Simulation summary

## hexagonal Co1 Ga1 Ru1(10-12) [#194]
DFT-r2SCAN results
surface energy γ: 1.59 J m⁻²

## orthorhombic Mo1 O6 Y2 [#19]
G0W0 from r2SCAN, before the exciton results
computed G0W0 band gap without excitonic effects: 4.36 eV

## chalcopyrite ZnSiAs2
DFT-HSE06 results
computed Eg^dir: 1.77 eV
computed band gap in the presence of spin-orbit coupling: 1.70 eV
measured: smallest direct gap = 2.12 eV (chalcopyrite, 300 K, A transition, pseudodirect material), band gap = 1.7 eV (chalcopyrite, 298 K)

## hexagonal S3 Tl1 Y4(10-16) [#194]
DFT-r2SCAN results
surface energy γ: 0.98 J m⁻²

## MgV5O10 [P1]
r2SCAN+U results
density: 4.17 g/cm^3
energy relative to competing phases: 68 meV atom⁻¹

## tetragonal Ca4 Mn1 O5 [#87]
r2SCAN+U results
average volume per atom: 13.2 A^3/atom

## Y3Ru [Pnma]
DFT-r2SCAN results
density: 5.69 g/cm^3
energy relative to competing phases: -11 meV atom⁻¹
atomisation energy per atom: 4.96 eV atom⁻¹
D(EF): 0.65 per eV per atom

## monoclinic In2 Te8 Zn5 [#3]
r2SCAN+rVV10 results
average volume per atom: 30.7 A^3/atom

## C15 YFe2 [#227]
DFT-r2SCAN results
enthalpy of formation: 0.04 eV atom⁻¹

## monoclinic N3 P1 Si1 [#4]
DFT-HSE06 results
computed energy band gap: 5.78 eV

## B20 MnSi [#198]
DFT-r2SCAN results
enthalpy of formation: -0.33 eV atom⁻¹
measured: formation enthalpy = -58.62 kJ/mol

## orthorhombic ordered Sr0.5Ca0.5H2 [#62]
DFT-r2SCAN results
density: 2.74 g/cm^3
energy relative to competing phases: 16 meV atom⁻¹
atomisation energy per atom: 2.85 eV atom⁻¹

## SrZr(PO4)2 [P-1]
DFT-HSE06 results
computed Eg^dir: 6.16 eV

## hexagonal S3 Sb1 Sc4 [#194]
DFT-r2SCAN results
density: 4.26 g/cm^3
energy relative to competing phases: 38 meV atom⁻¹
atomisation energy per atom: 5.28 eV atom⁻¹
D(EF): 0.55 per eV per atom

## LiV4O5F7 [P1]
r2SCAN+U results
incompressibility: 61 GPa

## cubic Co2 Mn1 Sn1 [#216]
DFT-r2SCAN results
shear modulus: 31 GPa
Young's modulus (Y): 85 GPa

## La3Al2Ge2 [Immm]
DFT-r2SCAN results
incompressibility: 66 GPa

## orthorhombic B4 Mn2 Ta1 [#71], u: 5.8, j: 0.64, double counting: fixed, bands: pbesol, kelvin: 510
PBEsol+DMFT at 510 K with U = 5.8 eV, J = 0.64 eV and a fixed double counting results
smaller of the magnetic-ion shares of the valence and conduction band edge states in DMFT, taken as 0 when no gap exists or a wide band sets it: 0.00 %

## Sr6ZrSe8 [Fm-3m]
G0W0 from r2SCAN (with r2SCAN's spin-orbit coupling added) results
computed spin-orbit-corrected G0W0 minimum direct gap: 3.36 eV
computed difference between the direct and fundamental band gaps (G0W0+SOC): 0.00 eV

## NiTeO4 [P21/c]
r2SCAN+U results
shear modulus: 93 GPa
Young's modulus (Y): 235 GPa

## Th2Zn17-type Sm2Fe15Al2 [#166]
DFT-r2SCAN results
remark: 4f moments left out
largest local moment: 2.81 μ_B
saturation magnetic polarisation Js: 1.59 T
magnitude of the spin polarisation of the Fermi-level density of states: 51 %
energy by which FM order is favored over the best competing order: 105 meV per magnetic atom

## orthorhombic Ga1 Nd1 [#63], spin polarisation off
DFT-r2SCAN results
shear modulus: 28.9 GPa
Young's modulus (Y): 74.4 GPa

## Tl2SnAs2S6 [P-3]
HSE06 with spin-orbit coupling results
computed energy band gap: 1.64 eV
measured: optical gap = 1.68 eV (at an unstated temperature, by diffuse reflectance)

## trigonal S1 Tl2 [#164]
DFT-r2SCAN results
magnetization M: 0.00 μB per atom

## monoclinic S3 Zr1 [#11]
diffusion Monte Carlo on cohesion (with LDA's fixed nodes, against r2SCAN+rVV10) results
diffusion Monte Carlo correction to the cohesive energy: -0.15 eV atom⁻¹

## tetragonal C1 Li2 N2(100) [#139]
DFT-r2SCAN results
surface energy γ: 0.42 J m⁻²

## Fe4Al3Si [I4/mmm]
the RPA on formation and cohesion (on r2SCAN's orbitals) results
RPA formation energy: -0.182 eV atom⁻¹
cohesive energy E_coh from ACFDT-RPA: 4.06 eV atom⁻¹

## ZnGaAlO4 [Imma], (110) surface
DFT-r2SCAN results
remark: may be polar
surface energy γ: 2.04 J m⁻²

## hexagonal N2 S1 Zr2 [#194]
r2SCAN, harmonic results
r2SCAN-calculated lowest optical vibrational frequency at Γ (minus sign for imaginary modes): 71 cm^-1
highest Γ-point phonon frequency without LO-TO splitting (r2SCAN): 646 cm^-1
lowest phonon frequency at cell-doubling wave vectors from r2SCAN (negative values denote imaginary modes): 47 cm^-1
r2SCAN most negative phonon frequency (0 if no imaginary modes): 0 cm^-1
maximum phonon wavenumber at the r2SCAN level: 704 cm^-1
avg. phonon freq. (DFT, r2SCAN): 350 cm^-1

## orthorhombic Co5 Mo1 Ti6 [#71]
DFT-r2SCAN results
enthalpy of formation: -0.35 eV atom⁻¹

## rhombohedral Co3 Fe1 Ni3 [#146]
DFT-r2SCAN results
density: 9.01 g/cm^3
energy relative to competing phases: 50 meV atom⁻¹
atomisation energy per atom: 4.72 eV atom⁻¹
D(EF): 0.81 per eV per atom

## tetragonal In2 Sn1 Te1 [#122]
AFQMC on cohesion (against r2SCAN+rVV10) results
change in cohesive energy on going from DFT to auxiliary-field QMC: -0.08 eV atom⁻¹